First-principles data

r2SCAN meta-GGA run on ScInGaN3 in P3m1, #156 finished: a-axis lattice constant = 3.177 Å, c-axis lattice parameter = 7.679 Å, theoretical density = 6.715 g/cm³, average nearest-neighbor distance = 2.215 Å, minimum first-shell coordination distance d_min of In = 2.294 Å, maximum first-shell In–neighbour separation r_max = 2.312 Å
DFT (PBEsol) run on CrB-type yttrium monosilicide, [100] axis strained uniaxially by +0.8% finished: volume per atom = 21.1 A^3/atom
vdW-DF run on La2Rh in P-3m1, #164 finished: calculated energy band gap = 0.00 eV
HSE06 hybrid DFT run on MoW2Ru9 in P-3m1, #164 finished: lowest optical-branch frequency at the BZ center (negative for an imaginary mode) = 96.48 cm⁻¹
DFT-LDA run on V2GaC in P63/mmc, +3.6% uniaxial strain along [11-20] finished: volume per atom = 11.6 A^3/atom
r2SCAN meta-GGA run on Fr2Tl2IBr3 in Pm, #6 finished: calculated energy band gap = 3.38 eV
r2SCAN meta-GGA run on tungsten diarsenide in C2/m, #12, +1% isotropic strain within the (001) plane finished: lowest optical-branch frequency at the BZ center (negative for an imaginary mode) = 116.4 cm⁻¹
HSE06 hybrid DFT run on Ti3TaAl4 in C2/m finished: calculated energy band gap = 0.00 eV
r2SCAN meta-GGA run on indium orthophosphate in I-4, #82 (remark: doubtful) finished: direction-averaged hole mass m_h (harmonic mean) = 4.447 m_e
r2SCAN meta-GGA run on ZrPd3Au2 in Cmmm, +2% biaxial strain in the (001) plane finished: lowest optical-branch frequency at the BZ center (negative for an imaginary mode) = 69.29 cm⁻¹
AM05 run on TiPdS2 in R-3m finished: volume per atom = 17.3 A^3/atom
r²SCAN+SOC run on B20 PtAl, +0.75% shear, axes [110] and [001] finished: average DOS within approximately ±0.2 eV of the Fermi level = 0.190 states/eV per atom, E_strained − E_unstrained = 0.207 meV atom⁻¹, τ = 0.608 GPa
DFT (PBEsol) run on potassium metaborate in I-42d, #122 finished: calculated energy band gap = 6.43 eV
DFT (PBEsol) run on La3AuGa2 in P4/mmm finished: lowest optical-branch frequency at the BZ center (negative for an imaginary mode) = 52.40 cm⁻¹
PBEsol on HSE06 bands with spin–orbit coupling run on half-Heusler NbIrSn finished: direction-averaged μ_e at 300 K = 507.9 cm² V⁻¹ s⁻¹, hole mobility at 300 K averaged over x, y and z = 87.88 cm² V⁻¹ s⁻¹
r²SCAN+D3(BJ) run on 1T-hafnium(IV) sulfide, [1-100] axis strained uniaxially by +1.2% finished: lowest optical-branch frequency at the BZ center (negative for an imaginary mode) = 155.8 cm⁻¹, mean κ_lat (T = 300 K) = 13.53 W/(m·K), 300 K lattice thermal conductivity (LTC) transverse to the c axis = 18.71 W/(m·K), κ_ph ∥ c at 300 K = 3.172 W/(m·K), orientation-averaged phonon thermal conductivity at 300 K for isotopically pure material = 13.63 W/(m·K)
r²SCAN+D4+SOC run on Cu2ZnSiS2Te2 in C2, #5, +1.5% isotropic strain within the (001) plane finished: calculated minimum direct band gap = 1.038 eV
PBEsol+SOC run on CrAlSe3 in Cmc2_1, #36 finished: magnetic moment = 0.60 Bohr magnetons per atom
TPSSh run on HfTiGe2O8 in I-4, #82 finished: calculated energy band gap = 3.72 eV
DFT (PBEsol) run on GaInAl2O6 in P-3m1, #164 finished: lowest optical-branch frequency at the BZ center (negative for an imaginary mode) = 96.66 cm⁻¹, orientationally averaged electronic relative permittivity ε_r,∞ = 3.938, mean κ_lat (T = 300 K) = 11.83 W/(m·K), 300 K lattice thermal conductivity (LTC) transverse to the c axis = 12.46 W/(m·K), κ_ph ∥ c at 300 K = 10.57 W/(m·K), orientation-averaged phonon thermal conductivity at 300 K for isotopically pure material = 11.87 W/(m·K)
r²SCAN+rVV10 run on AgAl3 in Cmcm, #63 finished: average DOS within approximately ±0.2 eV of the Fermi level = 0.351 states/eV per atom
r2SCAN meta-GGA run on SrNiZnAl2 in I4mm, #107 finished: theoretical density = 4.590 g/cm³, average nearest-neighbor distance = 2.600 Å, a-axis lattice constant = 4.194 Å, c-axis lattice parameter = 10.93 Å, ⟨d⟩ from the Ni site to its 5 NNs = 2.450 Å
r2SCAN meta-GGA run on MnCoPtNi in Pmmm, #47, +0.75% isotropic strain within the (001) plane (remark: without LO-TO splitting) finished: maximum zone-center phonon frequency (no LO-TO splitting) = 264 cm⁻¹
r2SCAN meta-GGA run on anhydrite (anhydrous calcium sulfate) in Cmcm, #63 finished: volume per atom = 12.7 A^3/atom [observed: volume = 12.63 Å³/atom (diffraction)]